According to SOGGA, Sc2PtAg (P4/mmm) has a cell volume per atom of 18 Å³/atom.
According to rev-vdW-DF2, S2Se4Sn2Zr (C2/m, #12) (under 1 GPa pressure) has a cell volume per atom of 25 Å³/atom.
At the PET-OMAD-S (machine-learned potential) level, cadmium sulfide (Cmc21, #36) shows a cell volume per atom of 25 Å³/atom. Experiment gives CdS (F-43m) a volume of 24.81 Å³/atom (diffraction).
At the mBEEF level, iridium monoboride (P63/mmc, #194) shows a cell volume per atom of 10 Å³/atom.
At the DFT-HSE06 level, C3HfTa2 (P-3m1, #164) shows a cell volume per atom of 13 Å³/atom.
At the PET-OMAD-S (machine-learned potential) level, BeSe4Zn3 (P-43m, #215) shows a cell volume per atom of 21 Å³/atom.
At the r2SCAN+SOC level, Pt2AgAu (P2/m) (-1% biaxial strain in the (001) plane) shows a cell volume per atom of 16 Å³/atom.
According to vdW-DF2, O3-cobalt dioxide has a cell volume per atom of 11 Å³/atom. In experiments on CoO2 (Cm), the volume is 10.12 Å³/atom (diffraction).
According to rVV10, fluorine (C2/m, #12) (under 3 GPa pressure) has a cell volume per atom of 12 Å³/atom.
At the mBEEF level, strontium selenate (I41/amd, #141) shows a cell volume per atom of 16 Å³/atom. Experiment gives SrSeO4 (P21/c) a volume of 14.52 Å³/atom (diffraction).
According to DFT-HSE06, InGaS2Se (Cm) (+2.25% biaxial strain in the (001) plane) has a cell volume per atom of 26 Å³/atom.
At the DFT (LDA) level, Ba2CuZn (R3m, #160) shows a cell volume per atom of 34 Å³/atom.